Simulation summary

crystal  symmetry  case  observed  method  remark  result
copper mercury fluoride (CuHgF5)  No. 12  substitutional Cd impurity at the Cu site, 1 out of 4  -  HSE03  doubtful: the moment doesn't fit the electron count, so bands are partly filled on this k-mesh  computed largest eigenvalue gap in the neighborhood of the Fermi level 1.516 eV; computed gap between the highest occupied and lowest unoccupied levels 0.000 eV; total magnetic moment per cell 1.752 μB; largest single-site spin moment (m_max) 1.169 μB
Sr3CaSe4  Pm-3m  -  -  PBEsol  -  unit-cell parameter a 6.132 Å
hafnium silicide (Hf3Si2)  No. 127  -  a = 6.982 Å (powder, Debye-Scherrer X-ray diffraction)  r2SCAN  -  unit-cell parameter a 6.991 Å; cell parameter along the c axis 3.660 Å
ordered Sr0.5Ca0.5Te2  No. 125  -  -  HSE06  -  computed largest eigenvalue gap in the neighborhood of the Fermi level 0.805 eV; computed gap between the highest occupied and lowest unoccupied levels 0.805 eV
intermetallic NbFeNiGa  No. 119  neutral vacancy on the Ni sublattice, 32-atom cell, chemical potentials of the pure elements  -  r2SCAN+rVV10  doubtful: it includes the strain energy of another functional's geometry  formation energy 1.2 eV
CdSiSb2  -  thin (110)-oriented layer, thickness: approx. 9 Å, indexing: ordered cell, substitution: P for outermost Sb  -  SG4  -  ionisation energy 4.8 eV
intermetallic Ir4CuGa3(100)  No. 139  4.2 Å thick film  -  PBEsol  -  density of states within about 0.2 eV of the Fermi energy 1.097 states/eV per atom
NaAcPb2Se2S2  No. 44  -  -  r2SCAN  -  direction-averaged hole mass mh (harmonic mean) 0.319 m_0; NaAcPb2S4–NaAcPb2Se4 mixing energy (I-4m2 endmembers as reference) 6.873 meV atom⁻¹
titanium niobium aluminum carbide (Ti3Nb2Al2C3)  No. 166  neutral Ti on the Nb site, 40-atom cell, chemical potentials of the pure elements  -  r2SCAN+D3(BJ)-ATM  -  formation energy -0.4 eV
intermetallic YPdNiIn  -  thin (110)-oriented layer, ≈9 Å thick, In → Sn substitution at the outermost In sites  -  HSE06  -  computed band gap 0.0 eV
NbWMo2Te8  Pm  Sb substituting for Te (site 7 of 8), 1 in 32  -  rVV10  -  ΔE_sub 0.6 eV
PtIn6  P4/mmm  neutral Pt vacancy, 28-atom cell  -  r2SCAN+SOC  -  density of states within about 0.4 eV of the Fermi energy 0.445 states/eV per atom
BaCdOPo  P63mc  (11-20) surface, 4.5 Å film  -  HSE06  -  ionisation energy 5.0 eV
LaHI2  -  neutral vacancy on the La sublattice in a sheet, 64-site supercell  -  r2SCAN  -  ionisation energy 6.5 eV
intermetallic MgCdAgCu  No. 22  -  -  r2SCAN  -  density of states within about 0.4 eV of the Fermi energy 0.264 states/eV per atom
ordered Sn0.5Ge0.5Se2(101)  No. 112  10.1 Å thick film  -  HSE06  -  computed band gap 1.8 eV